Computed values

According to LDA, LiMgTlF₄ in No. 107 has a calculated energy gap of 3.45 eV.

According to HSE06, TaRh₂ in No. 65 has a calculated energy gap of 0.00 eV.

According to HSE12, CdZn2S3 in Cc has a calculated energy gap of 3.13 eV.

Experimentally, MgO2 (Pa-3) has an optical gap of 4.41 eV (nanostructure, UV-Vis absorption). According to mBJ, cubic MgO₂ (uniaxial strain ∥ [001]: +3%, transverse dimensions constant) has a calculated energy gap of 6.72 eV.